When YVO4 (I41/amd) is measured, the bulk modulus is 130 GPa (powder, high-pressure X-ray diffraction in nitrogen). At the DFT-r2SCAN level, wakefieldite (yttrium orthovanadate) shows a bulk modulus of 141 GPa.
According to DFT-r2SCAN, Cd2Ge2P3As (space group #5) has a bulk modulus of 71 GPa.
According to SevenNet-l3i5 (machine-learned potential), ScYN2 (space group #47) has a bulk modulus of 170 GPa.
At the DFT-r2SCAN level, Pd6AgAl2 (space group Fmmm) shows a bulk modulus of 164 GPa.
According to DFT-PBEsol, W3HfN2 (space group #99) has a bulk modulus of 324 GPa.
According to PET-MAD-S 1.6+D3(BJ) (machine-learned potential), Bi4Mg4Na2KCs (space group #107) has a bulk modulus of 16 GPa.
According to Stillinger-Weber (force field), Zn4HgSTe4 (space group #44) has a bulk modulus of 58 GPa.
According to DFT-PBEsol, Ni4Pt5Co (space group #123) has a bulk modulus of 250 GPa.